Simulation summary

At the PET-OMat-S (machine-learned potential) level, ThSi2-type BaGe2 shows a volume of 29 Å³/atom. In experiments on it, the volume is 27.93 Å³/atom (diffraction).
At the PBE+D3 level, a neutral Cl vacancy in Ba2CuO2Cl [R-3m, rhombohedral] (24-atom cell, from the pure elements) (remark: doubtful: it includes the strain energy of another functional's geometry) shows a formation energy of 4.7 eV.